| formula | functional | bulk modulus [GPa] | experiment |
|---|---|---|---|
| barringerite (diiron phosphide) | LDA | 278 | bulk modulus 165 GPa (powder) |